[r²SCAN] LiAgAl2 [P4/mmm, No. 123]: density of states within about 0.2 eV of the Fermi level = 0.282 states/eV per atom, mean Fermi velocity = 7.592 10⁵ m/s, Drude plasma energy (mean over directions) = 6.199 eV, Drude plasma energy (in the basal plane) = 6.801 eV, Drude plasma energy (along c) = 4.774 eV, resistivity times mean free path, ρλ (mean over directions) = 12.87 10⁻¹⁶ Ω m²
[MACE-MPA-0 (machine-learned potential)] YZn5 [F-43m, No. 216]: volume = 17.7 Å³ per atom [experiment: YZn5 (P6/mmm): volume = 17.00 Å³/atom (diffraction)]
[PET-OMat-S (machine-learned potential)] InAlPAs [R3m], +1% biaxial strain in the (0001) plane: volume = 25.3 Å³ per atom
[PET-OMAD-S (machine-learned potential)] In3GaP3As [Pmm2]: mean lattice thermal conductivity at 300 K = 20.07 W/(m K), mean lattice thermal conductivity at 300 K with a single isotope of each element = 20.20 W/(m K)